When 1T-niobium diselenide (under uniaxial strain of +1.5% in the [1-100] direction, other dimensions fixed) is calculated with HSE06+D3(BJ), the calculated band-gap energy is 0.00 eV. Measurements on unstrained NbSe2 (trigonal prismatic polymorph) find a band gap of 0 eV (a metal, no gap).

When Ba3Y4O9 (barium yttrium oxide) in R3 is calculated with HSE06, the calculated band-gap energy is 4.71 eV. Experiment gives Ba3Y4O9 (R3) a band gap of 5.59 eV (powder, diffuse reflectance).

We ran GLLB-SC on calcium tungstate (CaWO4) in I41/a and found that its calculated band-gap energy is 6.70 eV.

When Nb3Rh in Pm-3n (-0.5% uniaxial strain along [110]) is calculated with r²SCAN, the calculated band-gap energy is 0.00 eV. Measurements on unstrained Nb3Rh (A15, Pm-3n) find a band gap of 0 eV (a metal, no gap).

We ran HISS on intermetallic Mn2CoIn in F-43m (-1.5% (111) biaxial strain) (remark: not the ground state) and found that its calculated band-gap energy is 0.00 eV.

We ran DSH on Ca3MgPSbI2 in Pm (on the lattice of Ca3MgPAsI2) and found that its calculated band-gap energy is 1.49 eV.

We ran r2SCAN+D3(BJ)-ATM on ordered HgSi0.5Ge0.5P0.5As1.5 in P1 (remark: doubtful: the gap is so narrow that the bands may be crossed or inverted) and found that its calculated band-gap energy is 0.09 eV.

We ran HSE06 on Ag2Pb2S3 in C2/m (on the lattice of Na2Pb2S3) and found that its calculated band-gap energy is 1.62 eV.